{"formula": "AuCd-type MoIr", "experiment": "volume 14.64 Å³/atom (diffraction)", "xc": "vdW-DF", "V/N [Å³ per atom]": 15.4}
{"formula": "Al2AsSb", "sg": "P-4m2", "case": "(001)-plane biaxial strain: +0.75%", "xc": "LDA", "effective mass of electrons [mₑ]": 0.11}
{"formula": "SrCaMg4Sb4", "sg": "C2/m", "xc": "LDA", "V/N [Å³ per atom]": 27.7}
{"formula": "InAlPAs", "sg": "P3m1", "case": "+1.5% biaxial strain parallel to (0001), zero out-of-plane strain", "xc": "PBEsol", "elastic strain energy [meV per atom]": 5.333, "average in-plane stress (tensile positive) [GPa]": 2.370}
{"formula": "CaZn2O3", "sg": "I4/mmm", "xc": "AM05", "remark": "doubtful: it includes the strain energy of another functional's geometry", "formation energy from the elements [eV/atom]": -2.01}
{"formula": "wurtzite GaN", "sg": "P63mc", "case": "at 9 GPa", "experiment": "GaN (P63mc) at ambient pressure: volume 11.52 Å³/atom (diffraction)", "xc": "MACE-MPA-0 (machine-learned potential)", "V/N [Å³ per atom]": 11.1}
{"formula": "GeSiC2", "sg": "P-4m2", "case": "-0.5% uniaxial deformation along [001]", "xc": "revPBE+D3(BJ)", "reciprocal of the direction-averaged inverse hole effective mass [mₑ]": 0.428}
{"formula": "Hf2TiC3", "sg": "P-3m1", "xc": "LDA", "bulk modulus B [GPa]": 267}
{"formula": "TiN", "experiment": "resistivity 21.7 μΩ cm (fcc, 293 K)", "xc": "PBEsol", "resistivity ρ at 300 K [μΩ·cm]": 14.2}
{"formula": "NbC", "sg": "P-6m2", "case": "on the lattice of WC", "experiment": "unstrained NbC (Fm-3m): resistivity 19 μΩ cm, resistivity 35 μΩ cm (298 K); unstrained NbC (rock salt, Fm-3m): electron–phonon coupling constant 0.6 (powder, by McMillan's formula, specific heat and Tc with McMillan formula)", "xc": "PBEsol", "ab-plane electron-phonon resistivity at 300 K [μΩ·cm]": 30.39, "c-axis electron-phonon resistivity at 300 K [μΩ·cm]": 28.30, "electron-phonon interaction constant lambda": 1.098, "electron mean free path at 300 K [nm]": 2.553}
{"formula": "cubic BAs", "sg": "F-43m", "case": "at a pressure of 12 GPa", "experiment": "BAs (F-43m) at ambient pressure: volume 13.63 Å³/atom (diffraction)", "xc": "GFN1-xTB (tight binding)", "V/N [Å³ per atom]": 12.2}
{"formula": "GaAlAs2", "sg": "I-42d", "case": "using the GaAlP2 cell parameters", "xc": "PBEsol", "⟨dNN⟩ [Å]": 2.361, "⟨dNN⟩ (As site, 4-fold coordination) [Å]": 2.362}
{"formula": "AgCuTi", "sg": "P3m1", "xc": "EAM (force field)", "V/N [Å³ per atom]": 16.1}
{"formula": "C16 Zr2Ni", "case": "using the Zr2Si cell parameters", "xc": "PBEsol", "bulk resistivity × MFP, c direction [10⁻¹⁶ Ω m²]": 14.14}
{"formula": "hcp Mg", "sg": "P63/mmc", "xc": "PBE", "D(E) averaged from about 0.2 eV below to about 0.2 eV above EF [states/eV per atom]": 0.417, "average band velocity magnitude at EF [10⁵ m/s]": 9.952, "orientationally averaged unscreened plasma frequency [eV]": 7.743, "in-plane Drude plasma frequency [eV]": 7.596, "ωp ∥ c [eV]": 8.027, "⟨ρλ⟩ (orientational average) [10⁻¹⁶ Ω m²]": 9.412}
{"formula": "zinc-blende AlP", "experiment": "band gap 2.45 eV (300 K, indirect)", "xc": "HSE06@PBE", "calculated band gap Eg [eV]": 2.31}
{"formula": "AlGa2N2P", "sg": "I-4m2", "xc": "r2SCAN", "V/N [Å³ per atom]": 13.5}
{"formula": "AuCu3-type ScPd3", "xc": "PBEsol", "c44 [GPa]": 96.74, "Hill-averaged Poisson ratio": 0.315, "polycrystalline longitudinal sound velocity [km/s]": 5.171, "polycrystalline shear wave velocity [km/s]": 2.688, "θD from elastic constants [K]": 360.4}
{"formula": "CaMg2SbAs", "sg": "P3m1", "case": "1 + 1 superlattice", "xc": "PBEsol", "highest zone-center phonon frequency of the computed cell [1/cm]": 261.9}
{"formula": "D022 HfAl3", "sg": "I4/mmm", "xc": "r2SCAN", "D(E) averaged from about 0.2 eV below to about 0.2 eV above EF [states/eV per atom]": 0.293, "average band velocity magnitude at EF [10⁵ m/s]": 7.017, "orientationally averaged unscreened plasma frequency [eV]": 5.021, "in-plane Drude plasma frequency [eV]": 5.143, "ωp ∥ c [eV]": 4.768, "⟨ρλ⟩ (orientational average) [10⁻¹⁶ Ω m²]": 15.14}
{"formula": "MoP", "sg": "P-6m2", "xc": "PET-OMAD-S (machine-learned potential)", "formation energy from the elements [eV/atom]": -0.76}
{"formula": "Ga2InP3", "sg": "P3m1", "xc": "r2SCAN", "effective mass of electrons [mₑ]": 0.11}
{"formula": "YCdGe", "sg": "P63/mmc", "xc": "PBE", "D(E) averaged from about 0.2 eV below to about 0.2 eV above EF [states/eV per atom]": 0.501}
{"formula": "tetragonal GeO2", "xc": "r2SCAN+D3(BJ)", "reciprocal of the direction-averaged inverse hole effective mass [mₑ]": 1.286}